The (110) surface of ScNi2Ga in Fm-3m (8.4 Å film) was studied in HSE12s, where its computed band gap E_g equals 0.00 eV. Pd2NiAu(10-10) in R-3m, No. 166 (4.8 Å film) was studied in HSE06, where its computed band gap E_g equals 0.00 eV. PtNi4Cu4(100) in I4/mmm, No. 139 (15.2 Å film) was studied in r2SCAN, where its computed band gap E_g equals 0.00 eV. A (001) film of CrPd4 (about 8 Å thick, with Ta for the outermost Cr) was studied in HSE06, where its computed band gap E_g equals 0.00 eV. Within MS0, ZrAsS in Immm is found to have a computed band gap E_g of 0.00 eV. Within HSE06+D3, ordered ZrS1.75Se0.25 in Cm, No. 8 is found to have a computed band gap E_g of 1.68 eV. KMgSbCl6(11-20) in P312, No. 149 (13.4 Å film) was studied in r2SCAN+D3(BJ), where its computed band gap E_g equals 3.55 eV. Within sX-LDA, chalcopyrite zinc tin antimonide is found to have a computed band gap E_g of 0.40 eV. Measurements on it find a band gap of 0.4 eV.